Task: estimate the GGA-PBE result for zircon-type ScPO4 in I41/amd (-1% biaxial strain in the (001) plane).
Answer: cell volume per atom 10.7 Å³ per atom
Experiment gives unstrained ScPO4 (I41/amd) a volume of 10.50 Å³/atom (diffraction).

Task: estimate the GGA-PBE result for RuPt2Te6 in C2/m.
Answer: cell volume per atom 25.4 Å³ per atom

Task: estimate the vdW-DF-cx result for TaV5N6 in P-6m2.
Answer: cell volume per atom 8.9 Å³ per atom

Task: estimate the GGA-PBEsol result for YNbCS in R3m (at 1.5 GPa).
Answer: cell volume per atom 15.2 Å³ per atom

Q: What does GGA-PBE give for CdF2 in P42/mnm (-1.2% biaxial strain in the (001) plane)?
A: The cell volume per atom is 15.8 Å³ per atom.
Experiment gives unstrained CdF2 (Fm-3m) a volume of 13.03 Å³/atom (diffraction).

Task: estimate the PET-OMat-S (machine-learned potential) result for Cu3Au-type Pt3Pb.
Answer: cell volume per atom 17.6 Å³ per atom
Experiment gives it a volume of 16.71 Å³/atom (diffraction).

Q: What does GGA-PBE give for Mn3Fe2Ni5 in P4/mmm (+1.5% biaxial strain in the (001) plane)?
A: The cell volume per atom is 12.2 Å³ per atom.

Task: estimate the PET-OMat-S (machine-learned potential) result for MnRuCo2Pb2 in P-3m1 (+0.75% uniaxial strain along [1-100]).
Answer: cell volume per atom 15.9 Å³ per atom

Task: estimate the rVV10 result for PbZrO3 in P4mm (+2.4% biaxial strain in the (100) plane).
Answer: cell volume per atom 15.5 Å³ per atom
Measurements on unstrained PbZrO3 (Pbam) find a volume of 14.25 Å³/atom (300 K, diffraction).

Q: What does GGA-PBEsol give for ordered Cd0.875Zn0.125Se in P3m1?
A: The cell volume per atom is 27.5 Å³ per atom.

Task: estimate the PET-MAD-S 1.6+D3(BJ) (machine-learned potential) result for thiospinel ZnCo2S4 (+3% uniaxial strain along [001]).
Answer: cell volume per atom 15.6 Å³ per atom

Q: What does PBE+D3 give for Zn3In2S6 in P3m1?
A: The cell volume per atom is 21.4 Å³ per atom.
In experiments on it, the volume is 22.29 Å³/atom (diffraction).